First-principles data

Within PBE, CSeTiV [Pnma] is found to have a net magnetic moment μ of 0.0 Bohr magnetons per atom.

Within r²SCAN+rVV10, Ag₄STe [P2₁] is found to have a ρ of 7.86 g/cm3, an energy above the lowest-energy combination of other phases of 26 meV atom⁻¹, an E_coh of 3.11 eV atom⁻¹ and a total DOS at the Fermi energy of 0.00 per eV per atom. Experiment gives Ag4STe (cervelleite, P21/c) a density of 8.53 g/cm³ (X-ray density).

C₄K₃N₄O₂Re [P1̄] was studied in r2SCAN, where its atomic volume equals 19 Å^3/atom. When C4K3N4O2Re (P-1) is measured, the volume is 19.21 Å³/atom (diffraction).

F₆PdRu [R3̄] was studied in r2SCAN, where its computed Eg^dir equals 0.59 eV.

Eu₂MoO₆ [I4̄2m] was studied in the free ion's multiplets, where its effective paramagnetic moment μ_eff of the isolated f-electron ion at 300 K equals 3.1 μB.

Co2ZrGe [Fm-3m] (double counting: fixed, kelvin: 600) was studied in PBEsol+DMFT at 600 K with a fixed double counting, where its DMFT magnetic-ion character of the band-edge states (lesser of the two edge values, 0 if there is no gap or a broad band defines it) equals 0.0 %.

Cl₇CsNa₂Pb₂ [P4/mmm] was studied in r2SCAN, where its net magnetic moment μ equals 0.0 Bohr magnetons per atom.

Within r²SCAN+U, CrF₆Mn₂ [P4₂/mnm] is found to have a ρ of 3.82 g/cm3 and an energy above the lowest-energy combination of other phases of 41 meV atom⁻¹.